Calculated properties

Formula & Symmetry & System & Method & Remark & Volume [Å³ per atom] & experiment \\
\hline
ZnHg$_2$MgTe$_4$ & Pmm2 & - & HSE06 & doubtful: two programs disagree under PBEsol & 33 & - \\
D019 SnTi$_3$ & - & +2% isotropic strain within the (0001) plane & PET-OMAD-S (machine-learned potential) & - & 18 & - \\
potassium hexabromopalladate(IV) & R$\bar{3}$ & - & HSE06+D3(BJ) & - & 29 & - \\
MgBaSbH & P4/nmm & - & HSE06 & - & 26 & - \\
AlSmH$_6$ & R$\bar{3}$m & - & PET-OMat-S (machine-learned potential) & - & 9 & - \\
ZnRu$_3$Ge$_2$ & P4/mmm & pressure: 9 GPa & PBEsol & - & 13 & - \\
B$_5$Al$_2$As$_3$Sb$_4$ & R3m & - & r²SCAN & - & 19 & - \\
CaRhAs & P213 & - & SCAN+rVV10 & - & 21 & - \\
Cd$_7$Ru$_3$ & Im$\bar{3}$m & - & r²SCAN & - & 21 & - \\
tetragonal magnesium fluoride & - & -2% isotropic strain within the (001) plane & CHGNet 0.3.0 (machine-learned potential) & - & 11 & unstrained MgF2 (P42/mnm): volume 10.88 Å³/atom (diffraction) \\
Ga$_3$InPAs$_2$Sb & P1 & - & HSE06 & - & 25 & - \\
Al$_2$Au$_2$Ni$_2$ZrHf & P3m1 & - & PBEsol & - & 16 & - \\
NbTaS$_4$ & Cm & - & r²SCAN+D3(BJ) & - & 19 & - \\
TiTa2NbS8 & P2/m & - & rVV10 & - & 20 & - \\
Zn$_4$Cu$_3$Ag & P4/mmm & uniaxial strain ∥ [001]: +0.75% & PBEsol & - & 13 & - \\
Ru4PtNi & Pm & - & MACE-MPA-0 (machine-learned potential) & - & 14 & - \\
D022 tantalum trialuminide & - & - & r²SCAN & - & 16 & volume 15.75 Å³/atom (293 K, diffraction) \\
Sc4BSb2 & I4/mmm & - & PBEsol & - & 21 & - \\
Ga$_4$Zr$_2$Hf & Immm & - & PBEsol & - & 18 & - \\
Ni$_2$Co$_2$Fe$_3$Mn & Amm2 & pressure: 15 GPa & CHGNet 0.3.0 (machine-learned potential) & - & 10 & - \\
Al$_2$Ag$_3$Sr & P6/mmm & - & AM05 & - & 20 & - \\
Zr$_2$AlAgO$_6$ & Pmm2 & - & SevenNet-l3i5+D3(BJ) (machine-learned potential) & - & 13 & - \\
MoAg & Pmma & - & PBEsol & - & 16 & - \\
Hg$_2$Cd$_3$SSe$_4$ & R3m & - & r²SCAN & - & 28 & - \\
NiCuDyGe$_2$ & I$\bar{4}$m2 & - & MACE-MPA-0 (machine-learned potential) & - & 17 & - \\
C$_2$H$_9$N$_4$O$_4$As & Cc & pressure: 0.5 GPa & r²SCAN+D3(BJ) & - & 9 & - \\
BiSnIn$_2$Au & P3m1 & - & WC & - & 27 & - \\
PdHf$_5$ & Cmmm & uniaxial strain ∥ [100]: +1% & vdW-DF2 & - & 22 & - \\
NbS2 & Pa-3 & - & rVV10 & - & 19 & - \\
Sn$_5$S$_2$SeTe$_2$ & R$\bar{3}$m & pressure: 4 GPa & TM & - & 25 & - \\
CuMn2Se4 & C2/m & - & r²SCAN & - & 20 & - \\
BiAcK$_2$Te$_4$ & P2/m & - & r²SCAN & - & 40 & - \\